DFT results

Al₂CoIr [P4/mmm] by MACE-MPA-0 (machine-learned potential) → V/N 13 Å³ per atom
hcp Fe, +2% uniaxial strain along [1-100] by TM → V/N 10 Å³ per atom; vs lab value: unstrained Fe (Im-3m): volume 11.64 Å³/atom (10 K, diffraction)